DFT results

We ran PBEsol on Co6N (P-31m) (NM calculation) and found that its atomic volume is 9.5 A^3/atom.

When ZrO2 (P21/c) is measured, the volume is 11.72 Å³/atom (diffraction). We ran rigid-ion Morse (force field) on ZrO2 (P3_121) and found that its atomic volume is 27.8 A^3/atom.

Experiment gives C20H14N2O8 (P-1) a volume of 9.84 Å³/atom (296 K, diffraction). We ran HSE06+D3(BJ) on C20H14N2O8 (P-1) and found that its atomic volume is 9.8 A^3/atom.

We ran HSE06 on BaSrCa2Se8 (P422) and found that its atomic volume is 27.0 A^3/atom.

When LaP2 (Cc) is measured, the volume is 22.77 Å³/atom (diffraction). When LaP2 (Fm-3m) is calculated with PBEsol, the atomic volume is 25.1 A^3/atom.

We ran PBEsol on Fe2Pd4SeS3 (Cm) and found that its atomic volume is 14.2 A^3/atom.

We ran PBEsol on PbCd2Te3 (C2/c) and found that its atomic volume is 28.7 A^3/atom.

As measured, unstrained GaSe (P63mc) has a volume of 24.41 Å³/atom (diffraction). When δ-GaSe (P63mc) (-1.2% uniaxial strain along [1-100]) is calculated with rev-vdW-DF2, the atomic volume is 24.8 A^3/atom.

We ran PET-OMAD-S+D3(BJ) (machine-learned potential) on TaNbN2 (Imm2) and found that its atomic volume is 10.4 A^3/atom.

We ran PET-OMAD-S (machine-learned potential) on CuPN2 (I-42d) and found that its atomic volume is 9.4 A^3/atom.

When ScNbO4 (Cmmm) (under uniaxial strain of -0.8% in the [100] direction) is calculated with LDA, the atomic volume is 11.4 A^3/atom.

When Zn2GaGe (Pmma) is calculated with r2SCAN (remark: doubtful: it relaxed to a cell whose proportions differ from the given one's by over 8%), the atomic volume is 16.9 A^3/atom.

When Ag3Cu2NiIn2 (R3m) is calculated with PBEsol, the atomic volume is 15.6 A^3/atom.

When MgZr2Mo (P4/mmm) (under uniaxial strain of +0.75% in the [001] direction) is calculated with r²SCAN+rVV10, the atomic volume is 20.5 A^3/atom.

When unstrained TiNiSi (Pnma) is measured, the volume is 13.19 Å³/atom (diffraction). When E-phase TiNiSi (under uniaxial strain of -1% in the [100] direction) is calculated with PBEsol, the atomic volume is 12.7 A^3/atom.

In experiments on HgSe (F-43m), the volume is 27.98 Å³/atom (diffraction). When rock-salt HgSe is calculated with PBEsol, the atomic volume is 22.8 A^3/atom.

When Ga2SeS (P-6m2) is calculated with rev-vdW-DF2, the atomic volume is 23.4 A^3/atom.

We ran MACE-MPA-0 (machine-learned potential) on Sr2ZrRuO6 (Fm-3m) and found that its atomic volume is 13.6 A^3/atom.

When Ni6Ge2Si (P-62m) is calculated with PET-OMat-S (machine-learned potential), the atomic volume is 11.7 A^3/atom.

We ran r2SCAN on MgZn6S6Se (R3m) and found that its atomic volume is 20.4 A^3/atom.

We ran MACE-MPA-0 (machine-learned potential) on MnAl2Sn (P63/mmc) and found that its atomic volume is 16.8 A^3/atom.

We ran PBEsol on TiWRuCo3 (R3m) and found that its atomic volume is 12.4 A^3/atom.

We ran r2SCAN on Sr2Zn4Ga3Sn (P-4m2) (at 6 GPa) and found that its atomic volume is 19.4 A^3/atom.

When ScCr2Ge2 (I4/mmm) is calculated with optB88-vdW, the atomic volume is 16.3 A^3/atom.

When Nb3WCo2Si4 (C2) is calculated with N12, the atomic volume is 13.8 A^3/atom.

We ran HSE06 on Y2Al3 (Cmcm) and found that its atomic volume is 22.3 A^3/atom.

We ran PET-OMat-S (machine-learned potential) on MoCo3Si4 (R3) and found that its atomic volume is 12.1 A^3/atom.

When CoPd3In2 (Cm) is calculated with PBEsol, the atomic volume is 15.7 A^3/atom.

When Hf2ZrPbO8 (P-42m) is calculated with PET-OMat-S (machine-learned potential), the atomic volume is 11.7 A^3/atom.

We ran SOGGA on Sc4AgMg2In (R-3m) and found that its atomic volume is 21.2 A^3/atom.

When Ge3Sn (Fm-3m) is calculated with SevenNet-l3i5 (machine-learned potential), the atomic volume is 21.5 A^3/atom.

Experiment gives unstrained SnO2 (P42/mnm) a volume of 11.91 Å³/atom (diffraction). When α-PbO2-type SnO2 (under uniaxial strain of +2.4% in the [001] direction) is calculated with SevenNet-l3i5 (machine-learned potential), the atomic volume is 12.5 A^3/atom.